Computed values

Formula & Space group & Case & Theory & Remark & Result & observed \\
\hline
Cs2InBiBr4Cl2 & I4/mmm & - & PET-OMat-S (machine-learned potential) & - & max. Γ phonon freq. (computed cell) 218.9 cm^-1 & - \\
trigonal SnGeS$_4$ & P3m1 & Cl on the S site (site 2 of 4), x_Cl = 6.25% & r²SCAN+D3(BJ) & - & lattice parameter a 3.551 Å; unit-cell edge length c 11.84 Å; average distance from the dopant site to its 3 nearest neighbors 2.656 Å; volumetric strain based on volume per atom 1.129 % & - \\
vacancy-ordered double perovskite cesium tellurium bromide & - & - & PBEsol & - & formation enthalpy -1.38 eV per atom & - \\
triclinic Al$_2$Ga$_4$P$_3$As$_3$ & P1 & neutral Ga on the Al site (next to 1 As and 3 P), cell size N$_{atoms}$ = 36 & r²SCAN & - & calculated largest gap near E$_F$ 1.712 eV; calculated E$_{gap}$ (HOMO-LUMO) 1.712 eV & - \\
ZrTiSe4 & P2/m & Bi substituting for Zr, under +2.4% of biaxial strain in the (100) plane, 1 in 4 & PBE+D3(BJ) & - & DOS within ~0.4 eV of E$_F$ 0.221 states/eV per atom & - \\
CuAu-ordered Ga$_2$AsP & P$\bar{4}$m2 & - & GW (G0W0 from PBEsol) & - & calculated bandgap 1.50 eV & Ga2AsP (alloy, F-43m): band gap 2.0 eV (300 K) \\
In2Ga2N3As & Pm & neutral N vacancy (site 3 of 3), 32-atom cell, from the pure elements & RPBE & doubtful: it includes the strain energy of another functional's geometry & ΔE$_f$ 1.55 eV & - \\
monoclinic SnSiGe$_2$O$_8$ & C2 & - & r²SCAN+D3(BJ) & - & directionally averaged hole effective mass (harmonic mean) 3.156 mₑ & - \\
triclinic GaAlO$_3$ & P1 & - & HSE06@PBE & - & calculated largest gap near E$_F$ 5.066 eV; calculated E$_{gap}$ (HOMO-LUMO) 5.066 eV & GaAlO3 (alloy, R-3c): band gap 6.45 eV (film, XPS energy-loss onset) \\
rhombohedral K$_3$LiNb$_4$O$_{12}$ & R3m & - & MACE-MPA-0 (machine-learned potential) & - & atomic volume 13.5 Å³/atom & - \\
TaMo & - & (010) slab, approximately 14 Å thick, {110} in cubic notation & PBE & - & DOS within ~0.2 eV of E$_F$ 0.764 states/eV per atom & - \\
K2NaCl3 & P-3m1 & Rb substituting for K, 1 in 8 & PBE & - & calculated largest gap near E$_F$ 5.151 eV; calculated E$_{gap}$ (HOMO-LUMO) 5.151 eV & - \\
aktashite (Cu$_6$Hg$_3$As$_4$S$_{12}$) & - & neutral As vacancy (site 2 of 2), cell size N$_{atoms}$ = 25 & PBE & - & mean radial displacement of the defect's first coordination shell (positive outward) -0.037 Å; maximum change in position of a host atom 0.248 Å & - \\
monoclinic CdHgZn$_2$S$_4$ & Cm & (0 1 0)-oriented surface, t$_{film}$ = 3.9 Å & r²SCAN & - & valence band maximum below the vacuum level 6.37 eV & - \\
HfSnS$_4$ & - & (110) slab, thickness ≈ 8 Å, indexed as {100} in the underlying cubic cell, Te substituted for the outermost S & PBE & doubtful: the gap is so narrow that the bands may be crossed or inverted & calculated smallest direct gap 0.100 eV & - \\
η-AuSn$_4$ & Ccce & - & optB88-vdW & - & DOS within ~0.2 eV of E$_F$ 0.440 states/eV per atom & - \\
monoclinic FeNbSe$_4$ & Cm & 2D sheet, 2L & PBE+D3(BJ) & doubtful & work function Φ 4.74 eV & - \\
rock-salt lead selenide & Fm$\bar{3}$m & neutral Se vacancy, 32-atom simulation cell, Se-rich chemical potentials & r²SCAN & - & ΔE$_f$ 2.57 eV & - \\
MgZnO2 & P3m1 & - & PBEsol & - & shear modulus (VRH average) 42.82 GPa; aggregate Young's modulus Y (VRH) 115.8 GPa; elastic constant C$_{11}$ 198.2 GPa; elastic constant C$_{12}$ 112.5 GPa; elastic constant C$_{13}$ 98.61 GPa; elastic constant C$_{33}$ 169.4 GPa & - \\
orthorhombic TiWAl$_4$ & Amm2 & (0 1 0)-oriented surface, t$_{film}$ = 7.7 Å & r²SCAN+SOC & - & calculated bandgap 0.00 eV & - \\
monoclinic InAl$_3$P$_4$ & Cm & - & PBE & - & average electron effective mass 0.41 mₑ & - \\
tetragonal KAg$_2$SbTe$_4$ & I$\bar{4}$2m & (1 0 0)-oriented surface, t$_{film}$ = 7.3 Å & PBEsol & - & CBM depth below vacuum 3.81 eV & - \\
rhombohedral Al$_2$PSb & R3m & (11$\bar{2}$0)-oriented surface, t$_{film}$ = 8.3 Å & HSE06@PBE & - & CBM depth below vacuum 3.91 eV & - \\
trigonal Hf$_3$SSe$_2$Te$_3$ & P3m1 & neutral Se vacancy (site 1 of 2), 36-site supercell, all Δμ = 0 relative to the elemental phases & r²SCAN+D3(BJ) & - & ΔE$_f$ 4.55 eV & - \\
TaNb2CN2 & P3m1 & F substituting for C, 1 in 4 & PBE & - & substitution energy E$_{sub}$ -1.33 eV & - \\
orthorhombic KMgAs & Pmmn & with -3% equibiaxial strain parallel to (100) in the ordered crystal's frame & PBE & - & lattice parameter a 4.440 Å; length of lattice vector b 4.626 Å; unit-cell edge length c 7.632 Å & - \\
Pt5PdSi3 & C2 & - & r²SCAN & doubtful: it includes the strain energy of another functional's geometry & formation enthalpy -0.75 eV per atom & - \\
rhombohedral PdAu & R$\bar{3}$m & (11$\bar{2}$0)-oriented surface, t$_{film}$ = 8.6 Å & PBE & - & average nearest-neighbour interatomic distance 2.788 Å; slab thickness d between the centres of the outermost atoms 7.121 Å; min. internuclear distance 2.750 Å & - \\
Hf2ZrTiS8 & P2/m & sheet, 1 layer & r²SCAN+D3(BJ) & - & average electron effective mass 0.59 mₑ & - \\
trigonal In$_2$SeS & P$\bar{3}$m1 & 2D sheet, 3L & LDA & - & calculated bandgap 0.80 eV & - \\
chalcopyrite AgGaS2 & I-42d & neutral Ag interstitial, 32-atom cell & PBE & - & maximum change in position of a host atom 1.757 Å & - \\
ZrPtSi & F-43m & - & HSE06@PBE & - & calculated bandgap 1.53 eV & - \\